formula & symmetry & case & method & atomic volume [A^3/atom] & experiment \\
\hline
monoclinic SiO2 (silica) & #15 & -0.75% uniaxial strain parallel to [100] & PBEsol & 15.1 & unstrained SiO2 (P3121): volume 12.58 Å³/atom (diffraction) \\